DFT results

lithium tetraiodoaluminate (space group I4̄) (-0.5% equibiaxial strain in (100)) was studied in Hartree-Fock+SOC, where its cell volume per atom equals 51.7 Å3/atom.
Within GFN1-xTB (tight binding), ordered Ga₀.₂Al₀.₈P₀.₂As₀.₈ (space group Imm2) (at 1.5 GPa) is found to have a cell volume per atom of 21.5 Å3/atom.
Within r2SCAN+SOC, NiAlGe (space group F-43m) is found to have a cell volume per atom of 14.6 Å3/atom.
K₂LiSb (space group F4̄3m) was studied in HSE, where its cell volume per atom equals 30.6 Å3/atom.
Within r²SCAN, Ta₂W₄Nb (space group R3̄m) is found to have a cell volume per atom of 16.6 Å3/atom.
ZrNbMoRu (space group F4̄3m) was studied in optB88-vdW, where its cell volume per atom equals 17.0 Å3/atom.
Y₃Mg₂In (space group P4/mmm) was studied in r2SCAN+SOC, where its cell volume per atom equals 27.2 Å3/atom.
Within r2SCAN+D3(BJ), bismuth selenochloride (space group Pmmn) is found to have a cell volume per atom of 29.8 Å3/atom.
Ni₂Si₃ (space group P6₃/mmc) was studied in OFR2, where its cell volume per atom equals 12.8 Å3/atom.
Within GGA-PBEsol, CsYIn₂Br₆ (space group R3) is found to have a cell volume per atom of 39.4 Å3/atom.
Al₃PAs₂ (space group P6₃mc) (uniaxially strained by -1% along [11̄00]) was studied in GGA-PBEsol, where its cell volume per atom equals 22.0 Å3/atom.
TaNbCrRu (space group P4mm) was studied in HSE, where its cell volume per atom equals 15.0 Å3/atom.
TiSi3C4 (space group Pmm2) (+1% biaxial strain in the (001) plane) was studied in r²SCAN, where its cell volume per atom equals 11.1 Å3/atom.
Within r²SCAN, AuCu₂Zn (space group I4/mmm) is found to have a cell volume per atom of 13.6 Å3/atom.
Within r2SCAN+D3(BJ), SnZr₂S₂Se₄ (space group C2) is found to have a cell volume per atom of 25.3 Å3/atom.
Hf₃Sn (space group P6₃/mmc) was studied in HSEsol, where its cell volume per atom equals 21.0 Å3/atom.
Hf₂WAl₃ (space group R3̄m) was studied in GGA-PBEsol, where its cell volume per atom equals 17.2 Å3/atom.
Within GGA-PBEsol, TaRuAs (space group F4̄3m) is found to have a cell volume per atom of 17.2 Å3/atom.
In the lab, KTaO3 (Pm-3m) shows a volume of 12.69 Å³/atom (298 K, diffraction). Within GGA-PBEsol, KTO (space group R3̄) is found to have a cell volume per atom of 15.1 Å3/atom.
PbLa2SnO6 (space group R3) was studied in r²SCAN, where its cell volume per atom equals 16.2 Å3/atom.
ScTaP₂ (space group R3̄m) was studied in PET-OMAD-S (machine-learned potential), where its cell volume per atom equals 16.7 Å3/atom.
Within r2SCAN+rVV10, YSc2GaN (space group P4/mmm) is found to have a cell volume per atom of 18.2 Å3/atom.
CrAg₃S₄ (space group P4̄3m) was studied in GGA-PBEsol, where its cell volume per atom equals 25.5 Å3/atom.
Rh5Cd (space group P4/mmm) (+1.2% uniaxial strain along [110]) was studied in HSEsol, where its cell volume per atom equals 14.1 Å3/atom.
MgGe2S2Se (space group Immm) was studied in r²SCAN, where its cell volume per atom equals 20.1 Å3/atom.
Within GFN1-xTB (tight binding), ordered In₀.₂₅Al₀.₇₅P₀.₇₅As₀.₂₅ (space group Pmm2) is found to have a cell volume per atom of 22.6 Å3/atom.
RhBr3 (space group C2/m) (at 1 GPa) was studied in r2SCAN+D3(BJ), where its cell volume per atom equals 25.0 Å3/atom.
Within GGA-PBEsol, Li2TlGaS4 (space group I-4) is found to have a cell volume per atom of 21.5 Å3/atom.
In the lab, PbFI (P4/nmm) shows a volume of 26.33 Å³/atom (293 K, diffraction). Within r²SCAN, matlockite-type PbFI is found to have a cell volume per atom of 27.7 Å3/atom.
Zr2MoPt (space group Fm-3m) was studied in r²SCAN, where its cell volume per atom equals 18.3 Å3/atom.
VPdNi (space group P6̄m2) was studied in HSE, where its cell volume per atom equals 12.7 Å3/atom.
Be2CdHgSe4 (space group I-4) was studied in WC, where its cell volume per atom equals 21.9 Å3/atom.